Simulation summary

Calculations on trigonal CoO2Se2Sr2Zn in P3m1, trigonal with CHGNet 0.3.0+D3(BJ) (machine-learned potential) (remark: not the ground state) yield a volume of 20 Å³ per atom.
With PBEsol, we obtain for monoclinic PbSn2Te4Zn in P2/m, monoclinic a volume of 30 Å³ per atom.
With r2SCAN, we obtain for trigonal STe3Zn4 in P3m1, trigonal a volume of 26 Å³ per atom.
With r2SCAN, we obtain for orthorhombic AuLa2Pt in Amm2, orthorhombic a volume of 26 Å³ per atom.
With mBEEF, we obtain for monoclinic BrClH2K4 in P2/m, monoclinic (at 6 gigapascals) a volume of 23 Å³ per atom.
In the lab, O2Si (P42/mnm) shows a volume of 7.77 Å³/atom (diffraction). Calculations on rutile-type O2Si with r2SCAN yield a volume of 8 Å³ per atom.
With PBEsol, we obtain for rhombohedral GaNTi2 in R3m, rhombohedral a volume of 13 Å³ per atom.
With PBEsol, we obtain for trigonal AlN3P3Sb5 in P3m1, trigonal (remark: doubtful: it relaxed to a cell whose proportions differ from the given one's by over 8%) a volume of 23 Å³ per atom.
With MACE-MPA-0+D3(BJ) (machine-learned potential), we obtain for BiSbSiO5 in Cm a volume of 14 Å³ per atom.
Calculations on rhombohedral LaNbO6Sr2 in R-3, rhombohedral with SevenNet-l3i5 (machine-learned potential) yield a volume of 16 Å³ per atom.
Calculations on cubic Ba2NbO6Sn in Fm-3m, cubic with BEEF-vdW yield a volume of 15 Å³ per atom.
With PBEsol, we obtain for monoclinic PSb3Sn2Zn2 in C2, monoclinic a volume of 29 Å³ per atom.